{"compound": "Ca3PCl3", "space_group": "Pm-3m", "system": "+3.6% shear strain between [110] and [001]", "method": "PET-OMAD-S+D3(BJ) (machine-learned potential)", "energy relative to the unstrained cell [meV/atom]": 2.179, "shear stress [GPa]": 0.791}
{"compound": "VMoTe4", "space_group": "P-6m2", "method": "rev-vdW-DF2", "volume [Å³ per atom]": 25.2}
{"compound": "CsMgF3", "space_group": "Pm-3m", "system": "+1.5% uniaxial strain along [111]", "method": "PBE", "mean electron mass [electron masses]": 0.44}
{"compound": "RbNaO8I2", "space_group": "R-3m", "method": "PBE", "calculated smallest direct gap [eV]": 2.355}
{"compound": "TiSi2NbC4", "space_group": "P3m1", "system": "(0001) in-plane biaxial strain of -0.8%", "method": "PET-OMAD-S (machine-learned potential)", "volume [Å³ per atom]": 11.8}
{"compound": "In2PAs", "space_group": "P-4m2", "system": "(001) in-plane biaxial strain of -1.5%", "method": "PBE", "strain normal to the (001) plane [%]": 1.580}
{"compound": "SiGe", "space_group": "P3m1", "system": "+2% biaxial strain in the (10-10) plane, other dimensions held", "method": "PBEsol", "energy relative to the unstrained cell [meV/atom]": 10.35, "mean in-plane stress, positive in tension [GPa]": 3.712}
{"compound": "nickel manganese tin oxide NiMn2SnO6", "space_group": "R3", "method": "BLYP", "remark": "not the ground state", "energy of formation [eV per atom]": -1.47}
{"compound": "SiC (silicon carbide)", "space_group": "I-4m2", "system": "(001) in-plane biaxial strain of -1%", "measured": "unstrained SiC (R3m): volume 10.33 Å³/atom (diffraction)", "method": "PBE+D3(BJ)-ATM", "volume [Å³ per atom]": 10.4}
{"compound": "Cd2SO", "space_group": "P4/mmm", "system": "(110) in-plane biaxial strain of -1%", "method": "r²SCAN", "volume [Å³ per atom]": 16.6}
{"compound": "platinum nickel silicide PtNiSi2", "space_group": "Pmn2_1", "method": "SevenNet-l3i5 (machine-learned potential)", "volume [Å³ per atom]": 13.8}
{"compound": "MgZnSSe", "space_group": "Pmm2", "system": "uniaxial [001] strain of -1%", "method": "PBEsol+SOC", "hole mass (harmonic mean over directions) [m_e]": 0.413}
{"compound": "Sr2Tl2NP", "space_group": "Pmmm", "system": "at a pressure of 1 GPa", "method": "r²SCAN", "density of states within about 0.2 eV of the Fermi level [states/eV per atom]": 0.461}
{"compound": "GeSc2Te4", "system": "two-dimensional crystal, uniaxial strain of +2.4% parallel to the shortest primitive vector", "method": "PBEsol", "hole mass (harmonic mean over directions) [m_e]": 0.241, "energy relative to the unstrained cell [meV/atom]": 2.844, "uniaxial stress, positive in tension [N/m]": 2.015}
{"compound": "Si7Ge3Sn4", "space_group": "R3m", "system": "(10-10) in-plane biaxial strain of +2%", "method": "PBEsol", "lattice constant c [Å]": 72.35, "density [g/cm³]": 4.232, "mean distance to the nearest neighbour [Å]": 2.490, "shortest distance from Ge to its first shell of neighbours [Å]": 2.424, "longest distance from Ge to its first shell of neighbours [Å]": 2.583, "strain normal to the (10-10) plane [%]": -1.375}
{"compound": "gallium aluminum nitride GaAl2N3", "space_group": "P3m1", "system": "(0001) in-plane biaxial strain of +1%", "method": "optB88-vdW", "mean electron mass [electron masses]": 0.28}
{"compound": "Zr3N4 (zirconium(IV) nitride)", "space_group": "Fd-3m", "measured": "Zr3N4 (phase not stated): band gap 2.2 eV (approximate value)", "method": "HSE06", "calculated band gap [eV]": 1.59}
{"compound": "GaBNAs", "space_group": "P-6m2", "method": "r2SCAN+D3(BJ)", "hole mass (harmonic mean over directions) [m_e]": 0.191}
{"compound": "CuGaS2 (copper gallium sulfide)", "space_group": "P4/mmm", "measured": "CuGaS2 (I-42d): Debye temperature 356 K (single crystal)", "method": "PET-OMat-S (machine-learned potential)", "elastic constant C44 [GPa]": 42.70, "Poisson's ratio (Hill average)": 0.295, "longitudinal speed of sound in a polycrystal [km/s]": 5.237, "transverse speed of sound in a polycrystal [km/s]": 2.825, "elastic Debye temperature [K]": 372.7}
{"compound": "aluminum zirconium oxide Al2ZrO5", "space_group": "Cmcm", "system": "(001) in-plane biaxial strain of +1%", "method": "PBEsol", "volume [Å³ per atom]": 11.2}
{"compound": "ScTeCl", "system": "two-dimensional crystal", "method": "PBEsol", "electron affinity [eV]": 4.96}
{"compound": "rubidium cobalt selenide Rb2CoSe2", "space_group": "Ibam", "method": "PBEsol", "remark": "not the ground state", "volume [Å³ per atom]": 30.0}
{"compound": "YPtBi", "space_group": "F-43m", "method": "PBEsol", "shear modulus (Hill average) [GPa]": 45.73, "Young's modulus (Hill average) [GPa]": 118.8, "elastic constant C11 [GPa]": 159.6, "elastic constant C12 [GPa]": 68.42, "elastic constant C44 [GPa]": 45.83, "Poisson's ratio (Hill average)": 0.299}
{"compound": "Nb2CN", "space_group": "I4/mmm", "method": "PBE", "energy of formation [eV per atom]": -0.81}
{"compound": "sodium copper nickel fluoride Na4Cu3NiF12", "space_group": "Im-3m", "method": "PBE+U", "lattice constant a [Å]": 8.002}
{"compound": "orthorhombic tridymite (silica)", "space_group": "C222_1", "system": "uniaxial [010] strain of -1.5%", "measured": "unstrained SiO2 (amorphous, fused silica): band gap 8.9 eV", "method": "HSE06@PBE", "calculated band gap [eV]": 7.39}
{"compound": "Cd5S4Se", "space_group": "R3m", "method": "r2SCAN+D4", "energy of formation [eV per atom]": -0.83}
{"compound": "Ge3Si3N8", "space_group": "Pm", "system": "uniaxial [100] strain of -1.5%", "method": "CHGNet 0.3.0 (machine-learned potential)", "volume [Å³ per atom]": 11.6}
{"compound": "sodium manganese zinc antimonide Na2MnZnSb2", "space_group": "P-4m2", "system": "+3% biaxial strain in (001), no Poisson relaxation", "method": "PBE", "mean distance to the nearest neighbour [Å]": 2.975, "shortest distance from Sb to its first shell of neighbours [Å]": 2.800, "longest distance from Sb to its first shell of neighbours [Å]": 2.800}
{"compound": "tungsten molybdenum sulfide WMo3S8", "space_group": "Imm2", "system": "(010) in-plane biaxial strain of +1%", "method": "PBE+D3(BJ)", "longest distance from S to its first shell of neighbours [Å]": 2.414, "strain normal to the (010) plane [%]": -0.324}
{"compound": "cadmium zinc oxide CdZn5O6", "space_group": "P3m1", "method": "PBE", "energy of formation [eV per atom]": -1.34}
{"compound": "Be3ZnO3S", "space_group": "Pm", "method": "AM05", "energy of formation [eV per atom]": -1.85}